Calculated properties

At the PBE level, FeAg (R-3m, #166) ((10-10) biaxial strain, ε = +1.6%) shows a calculated bandgap of 0.00 eV. According to PBE0@PBE, GaS (P63mc) has a calculated bandgap of 2.89 eV. When GaS (beta, hexagonal layered, P63/mmc) is measured, the band gap is 2.62 eV (single crystal, 10 K, optical transmission).